Hf2 S8 Sn1 Ti1 (space group Pm), 2D slab, 1-layer / DFT (PBE) / ionization energy: 6.59 eV
ordered HgS0.2Se0.8 (space group R3m), (11-20) slab, thickness t = 4.3 Å / WC / ionization energy: 5.33 eV
antifluorite Rb2Se (space group Fm-3m), (111) slab, thickness t = 18.4 Å / PBE+D3(BJ) / ionization energy: 2.96 eV
t-HfO2, (100) slab, thickness t = 9.0 Å / DFT (PBE) / ionization energy: 5.02 eV
ordered InP0.6Sb0.4 (space group R3m), (11-20) slab, thickness t = 4.3 Å / DFT (r2SCAN) / ionization energy: 5.34 eV
As2 Ga1 In2 P1 (space group P3m1), (11-20) slab, thickness t = 6.2 Å / hybrid DFT (HSE06) / ionization energy: 5.42 eV
CaCl2 (space group Fm-3m), (110) surface, 4.7 Å film / DFT (PBE) / ionization energy: 6.63 eV
Ca1 O3 Zr1 (space group P3m1), (11-20) slab, thickness t = 7.1 Å / LAK / ionization energy: 4.78 eV
Ga1 In2 Sb3 (space group Imm2), (010) slab, thickness t = 20.3 Å / DFT (PBEsol) / ionization energy: 4.43 eV
ordered In0.5Al0.5N (space group Pna2_1), (100) slab, thickness t = 8.6 Å / DFT-LDA / ionization energy: 5.57 eV
Al3P2As (space group P3m1), (11-20) surface, 9.8 Å film / DFT (PBE) / ionization energy: 5.55 eV
O6 Pb2 Ti1 Zr1 (space group Amm2), (010) slab, thickness t = 8.0 Å / DFT-LDA / ionization energy: 5.73 eV
wurtzite GaN (space group P63mc), (10-10) surface, 5.6 Å film / HSE06@PBE / ionization energy: 6.57 eV; vs observed: GaN (P63mc): ionisation energy = 7.5 eV (p-type; sum of electron affinity and band gap)
S2 W1 (space group P6_3/mmc), 2D slab, number of layers: 2 / rev-vdW-DF2 / ionization energy: 5.39 eV; vs observed: S2 W1 (R3m): ionisation energy = 5.74 eV (film, 1 layer)
Ba2 O4 Sn1, (001) surface slab, thickness ≈ 13 Å / hybrid DFT (HSE06) / ionization energy: 4.76 eV
Ga5As3Sb2 (space group C2), (100) surface, 18.8 Å film / DFT (PBE) / ionization energy: 4.32 eV
MoW2S6, neutral S-on-Mo antisite in a sheet, 36-atom cell / DFT (PBE) / ionization energy: 5.23 eV
Al1 Ga2 In1 Sb4 (space group R3m), (11-20) slab, thickness t = 11.0 Å / DFT (PBE) / ionization energy: 4.54 eV
Ge1 P1 (space group C2/m), 2D slab, 1-layer / revPBE+D3(BJ) (remark: doubtful: the result may owe much to the strain of another method's geometry) / ionization energy: 5.56 eV
Ga1 In1 S3 (space group Cm), (010) slab, thickness t = 5.7 Å / HSE06@PBE / ionization energy: 6.76 eV
ordered Hf0.5Ti0.5O2 (space group P2/c), (001) slab, thickness t = 5.1 Å / DFT (PBE) / ionization energy: 6.09 eV
La1 O3 Y1 (space group P3m1), (11-20) slab, thickness t = 7.6 Å / DFT (PBE) / ionization energy: 4.17 eV
C1 Sn1, 2D slab / SCAN / ionization energy: 4.71 eV
SnGeSe2, sheet / DFT-LDA / ionization energy: 4.60 eV
SiC (space group P-6m2), sheet, 3 layers / hybrid DFT (HSE06) / ionization energy: 5.36 eV; vs observed: SiC (phase not stated): ionisation energy = 6.46 eV (p-type; sum of electron affinity and band gap)
beta-Si3N4, (0001) slab, thickness t = 5.8 Å / PBEsol+D3(BJ) / ionization energy: 6.23 eV
wurtzite CdS, (10-10) slab, thickness t = 3.6 Å / DFT (PBE) / ionization energy: 5.78 eV; vs observed: CdS (P63mc): ionisation energy = 7.26 eV (photoemission)
SiO2, (001) film, about 8 Å thick / DFT (r2SCAN) / ionization energy: 7.20 eV
Au2 O4 S1 (space group Fddd), 2D slab, number of layers: 2 / PBE+D3(BJ) / ionization energy: 5.74 eV
Pb4 S2 Se1 Te1 (space group C2/m), (100) slab, thickness t = 21.1 Å / revTPSS / ionization energy: 5.18 eV
Hf1 S6 Se2 Sn3, 2D slab / DFT (r2SCAN) / ionization energy: 6.70 eV
S12 Se3 Te1 Zr8, 2D slab / DFT (PBEsol) / ionization energy: 5.74 eV